Calculated properties

Q: What does hybrid DFT (HSE06) give for Rb₂MgFeH₆ (P3̄m1)?
A: The volume per atom is 15.0 Å3/atom.

Q: What does DFT (r2SCAN) give for arsenopyrite-type RhSb₂?
A: The volume per atom is 22.2 Å3/atom.
Measurements on it find a volume of 21.58 Å³/atom (diffraction).